{"formula": "cubic holmium dodecaboride (HoB12)", "sg": "Fm-3m", "xc": "isotropic Eliashberg theory in r²SCAN", "isotropic Eliashberg Tc [K]": 0.0}
{"formula": "rhombohedral HgP4", "sg": "R-3m", "xc": "HSE06 with spin-orbit coupling where it matters, at 300 K", "n-type DOS effective mass md* at the HSE06 level [m_e]": 0.39}
{"formula": "hexagonal MoTiN2(10-11) surface", "sg": "P63/mmc", "xc": "DFT (r2SCAN)", "γ_surf [J m⁻²]": 1.15}
{"formula": "orthorhombic AlGa3N4", "sg": "Pmn21", "measured": "Al0.25Ga0.75N (alloy, amorphous): optical gap 4.1 eV (film, from transmission cutoff near 300 nm, UV-visible transmission); AlGa3N4 (alloy, P63mc): band gap 3.95 eV (film, 106 nm, 300 K, spectroscopic ellipsometry)", "xc": "hybrid DFT (HSE06)", "calculated minimum vertical gap between the valence and conduction bands [eV]": 3.82, "bandgap calculated with spin–orbit coupling (SOC) [eV]": 3.81}
{"formula": "rhombohedral Sn2CuIr2ZrHfLi", "sg": "R3m", "case": "temperature: 300", "xc": "r²SCAN+rVV10", "c-axis lattice thermal conductivity at 300 K from the Boltzmann transport equation with r2SCAN [W/m·K]": 1.14}
{"formula": "CaNiO3", "sg": "Cmcm", "xc": "DD-RSH-CAM", "offset of the lowest direct gap above the band gap calculated with DD-RSH-CAM [eV]": 0.09}
{"formula": "rhombohedral sodium metaniobate (NaNbO3)", "sg": "R3c", "xc": "DFT (r2SCAN)", "ion-clamped dielectric constant": 4.77, "lowest Γ-point optical vibrational wavenumber [cm⁻¹]": 101, "highest phonon frequency at Γ with the non-analytical term correction [cm⁻¹]": 916, "mean infrared-active phonon frequency [cm⁻¹]": 155}
{"formula": "tetragonal Sn4PtCo", "sg": "P4/mmm", "xc": "Eliashberg theory (on r²SCAN's linear response, with PBEsol's spin-orbit correction)", "γ (r2SCAN, with SOC correction if any) [mJ/(mol K²)]": 5.42, "anisotropic Eliashberg Tc (r2SCAN, with any spin-orbit correction) [K]": 0.0, "electron-phonon coupling constant λ": 0.29, "isotropic Eliashberg Tc [K]": 0.0, "r2SCAN λ⟨ω²⟩ with spin-orbit correction where applied [meV²]": 69, "logarithmic average phonon frequency ω_log in r2SCAN, including any spin-orbit correction [meV]": 12.9}
{"formula": "orthorhombic Ge2ON2", "sg": "Imm2", "xc": "a calculation of effective masses (r²SCAN on HSE06's structure, without spin-orbit coupling)", "energy separation to the next band at the valence band maximum [eV]": 0.83}
{"formula": "Ga3B17N18", "sg": "Amm2", "case": "wavelength: 589", "xc": "HSE06 with independent particles", "optical absorption coefficient at 589 nm (HSE06 bands) [per μm]": 0, "ε∞ (HSE06-IPA)": 2.70, "constringence from HSE06 hybrid-functional bands": 19.1}
{"formula": "Nb9O8N", "sg": "P4/mmm", "xc": "DFT (r2SCAN)", "volume per atom [Å³/atom]": 12.5}
{"formula": "cubic AgPtMg2", "sg": "Fm-3m", "xc": "r²SCAN+rVV10", "shear modulus G [GPa]": 38, "Young's modulus [GPa]": 102}